Simulation summary

Within PET-MAD-S 1.6 (machine-learned potential), Mg4RhPd2Au in R-3m (+2% uniaxial strain along [0001], other dimensions held) (remark: without LO-TO splitting) is found to have a top optical phonon of 287 cm⁻¹. Within r²SCAN+rVV10, monoclinic ordered CrSe0.25S1.75 in Cm, #8 is found to have a bulk modulus of 52 GPa. tetragonal iron digermanide in I4/mcm, #140 (at a pressure of 3 GPa) was studied in DFT-r2SCAN, where its lowest optical phonon at the zone centre (negative if imaginary) equals 137.7 cm⁻¹. Within DFT-HSE06, orthorhombic La2PtCu in Amm2, #38 (remark: doubtful: it includes the strain energy of another functional's geometry) is found to have an energy of formation of -0.7 eV per atom. double perovskite Ba2MgMoO6 was studied in DFT-HSE06, where its calculated band gap equals 3.6 eV. Measurements on it find a band gap of 2.7 eV (powder, diffuse reflectance). Within DFT-r2SCAN, cubic Al5AgS8 in F-43m, #216 is found to have a volume of 19 Å³ per atom. Within DFT-PBEsol, orthorhombic Ag2HgSnS2Se2 in Fmm2, #42 (biaxial ε∥ = -1.2%, (001) plane) is found to have an energy relative to the unstrained cell of 1.011 meV/atom and a mean in-plane stress, positive in tension of -0.530 GPa. Within DFT-PBEsol, Cr4In in P-1 (remark: doubtful: it relaxed to a cell whose proportions differ from the given one's by over 8%) is found to have a density of states within about 0.4 eV of the Fermi level of 0.818 states/eV per atom and a highest zone-centre vibration of the computed cell of 310.9 cm⁻¹. Within DFT-r2SCAN, tetragonal ordered AlP0.75As0.25 in P-4m2, #115 is found to have a volume of 21 Å³ per atom. Within DFT-r2SCAN, tetragonal Sr2CaBN3 in P4/mmm, #123 is found to have a lattice constant a of 3.722 Å, a lattice constant c of 8.396 Å, a density of 3.829 g/cm³ and a mean distance to the nearest neighbour of 1.979 Å. Within DFT (LDA), orthorhombic In3GaP2As2 in Amm2, #38 (applied [100]–[010] shear of +2.25%) (remark: doubtful: the gap is so narrow that the bands may be crossed or inverted) is found to have a calculated smallest direct gap of 0.050 eV. Within r²SCAN+rVV10, RuNiIr in I4mm is found to have a density of states within about 0.2 eV of the Fermi level of 1.217 states/eV per atom, a mean Fermi velocity of 3.872 10⁵ m/s, a Drude plasma energy (mean over directions) of 7.057 eV, a Drude plasma energy (in the basal plane) of 7.485 eV, a Drude plasma energy (along c) of 6.112 eV and a resistivity times mean free path, ρλ (mean over directions) of 4.832 10⁻¹⁶ Ω m². trigonal Ti3MoAl2 in P-3m1, #164 was studied in DFT-r2SCAN (remark: without LO-TO splitting), where its top optical phonon equals 378 cm⁻¹. Within r²SCAN+rVV10, alpha-germanium selenide (+1% uniaxial deformation along [010], cell otherwise fixed) is found to have an energy relative to the unstrained cell of 0.647 meV/atom and a uniaxial stress, positive in tension of 0.884 GPa. Within MACE-MPA-0 (machine-learned potential), hexagonal MgRh5 in P-62m, #189 is found to have a bulk modulus of 192 GPa. tetragonal LaMo2Si2C in P4/mmm, #123 was studied in PET-OMAD-S (machine-learned potential), where its shear modulus (Hill average) equals 90.12 GPa, its Young's modulus (Hill average) equals 227.6 GPa, its elastic constant C11 equals 350.0 GPa, its elastic constant C12 equals 80.88 GPa, its elastic constant C13 equals 85.44 GPa and its elastic constant C33 equals 249.5 GPa. Within r²SCAN0, tetragonal CsLi2TeI in I4mm, #107 is found to have a calculated band gap of 4.5 eV. orthorhombic NbRuIrMo in Pmmm, #47 was studied in DFT-PBEsol, where its bulk modulus equals 292 GPa. Within LDA (VWN), rhombohedral Sn3TeSe5 in R3, #146 (biaxial ε∥ = +1.5%, (0001) plane) (remark: doubtful: the gap is so narrow that the bands may be crossed or inverted) is found to have a calculated band gap of 0.1 eV. Within DFT-r2SCAN, tetragonal LaIr2B2N in I4/mmm, #139 is found to have a lattice constant a of 3.893 Å, a lattice constant c of 10.13 Å, a density of 12.09 g/cm³, a mean distance to the nearest neighbour of 1.936 Å, a shortest distance from N to its first shell of neighbours of 1.478 Å and a longest distance from N to its first shell of neighbours of 1.478 Å. SrPb2Te3 in Immm was studied in DFT-r2SCAN, where its volume equals 36 Å³ per atom. Within DD-r²SCANH, monoclinic Cd3TeS2 in C2, #5 is found to have a calculated band gap of 1.5 eV. Within r²SCAN+D3(BJ), monoclinic AlBiSe in P2_1/m, #11 (under uniaxial strain of -1.2% in the [010] direction) is found to have a volume of 30 Å³ per atom. Within BLYP, cubic TiIrMgAl in F-43m, #216 is found to have an energy of formation of -0.7 eV per atom.